Simulation summary

YGe₂SbS₅, isolated sheet by HSE06@PBE => computed band gap 1.22 eV
strontium magnesium rhenium sulfide Sr₂MgReS₆ (Fm3̄m, No. 225), started as Fm-3m by PBE => computed band gap 0.00 eV
GaAl3N4 (P-43m) by HSE06 => computed band gap 4.68 eV [expt.: Al0.75Ga0.25N (alloy, wurtzite, P63mc): band gap 5.25 eV (film, 300 K, deep-UV photoluminescence)]
BST50 (Fm3̄m, No. 225), +1.12% shear strain between [001] and [110] by optB88-vdW => computed band gap 1.70 eV [expt.: Ba0.5Sr0.5TiO3 (alloy, Pm-3m): optical gap 3.2 eV (film, spin-coated at 8000 rpm on Si(100), annealed 850 C, reflectance Tauc plot)]
nickel tin antimonide Ni₃Sn₃Sb (Cm, No. 8) by vdW-DF-C09 => computed band gap 0.00 eV
CuAu-ordered Ga2AsP (P-4m2), +3% biaxial strain in the (001) plane by PBE0@PBE => computed band gap 1.74 eV [expt.: unstrained GaP0.5As0.5 (alloy, F-43m): band gap 2.05 eV]
Hf₄C₃N (Cmmm, No. 65), +3% uniaxial strain along [100] by PBEsol => computed band gap 0.00 eV
Y₂GeSiO₇ (Pm, No. 6), +1% biaxial strain in the (001) plane by HSE06@PBE => computed band gap 5.93 eV
Hf2Zr3Se10 (C2/m) by WC => computed band gap 0.00 eV
MoSnS4, sheet by r2SCAN => computed band gap 0.00 eV
Pb₃S₂Se (P3̄m1, No. 164) by PBEsol => computed band gap 0.18 eV
Al2PSb (P3m1) by HSE06 => computed band gap 0.94 eV
cubic tungsten(VI) oxide, +2.4% biaxial strain in the (001) plane by HSE06@PBE => computed band gap 2.02 eV [expt.: unstrained WO3 (monoclinic, P21/c): band gap 2.8 eV]
TaVO5 (Pm) by PBE => computed band gap 0.65 eV
magnesium zinc oxide MgZn₃O₄ (Pm, No. 6) by r2SCAN => computed band gap 1.71 eV [expt.: Mg0.25Zn0.75O (alloy, wurtzite, P63mc): band gap 3.8 eV (film, 300 K, optical absorption)]
intermetallic Ru₂RhNiAl₄ (R3̄m, No. 166), -2% uniaxial strain along [0001] by SCAN => computed band gap 0.00 eV
antimony triselenide (Pnma, No. 62), +2% uniaxial strain along [010] by PBE+D3(BJ) => computed band gap 0.72 eV [expt.: unstrained Sb2Se3 (Pnma): band gap 1.2 eV (300 K)]
gallium selenide, isolated sheet, +1% uniaxial strain along a shortest lattice vector by HSE06@PBE => computed band gap 2.69 eV
sodium scandium bismuth antimonide Na₂ScBiSb (P4/nmm, No. 129), +2.4% biaxial strain in the (001) plane, other dimensions held by PBEsol => computed band gap 0.00 eV
intermetallic NiCu (Fdd2, No. 43) by RPBE => computed band gap 0.00 eV
LaScAl2O6 (P4/mmm), at 20 GPa by MS2 => computed band gap 2.42 eV
Ge₃Si (C2/m, No. 12) by r²SCAN+rVV10 => computed band gap 0.27 eV
Hf2ZrTiS8 (P2/m), -3% biaxial strain in the (001) plane by PBE (remark: doubtful: the gap is so narrow that the bands may be crossed or inverted) => computed band gap 0.13 eV
LiFeAs (P4/nmm) by PBE => computed band gap 0.00 eV